Calculated properties

Task: estimate the PET-OMAD-S+D3(BJ) (machine-learned potential) result for triclinic C8H6N2O2S4 in P-1.
Answer: volume 11.5 Å³ per atom
When it is measured, the volume is 12.81 Å³/atom (298 K, diffraction).

Task: estimate the r2SCAN meta-GGA result for tetragonal Ni2Ce3B2N3 in I4/mmm (-0.5% biaxial strain in the (001) plane).
Answer: density of states within about 0.2 eV of the Fermi level 0.943 states/eV per atom, energy relative to the unstrained cell 0.592 meV/atom and mean in-plane stress, positive in tension -1.796 GPa

Task: estimate the HSE06 hybrid DFT result for tetragonal Ga2CuTe4 in I-42m (started as I-42m).
Answer: density of states within about 0.2 eV of the Fermi level 0.394 states/eV per atom and energy relative to the Fmm2 structure -0.97 meV/atom

Q: What does mTASK give for orthorhombic Co2OS in Pmmn (remark: doubtful: a missing or small moment may come from starting with too little spin, or none)?
A: The density of states within about 0.2 eV of the Fermi level is 0.321 states/eV per atom.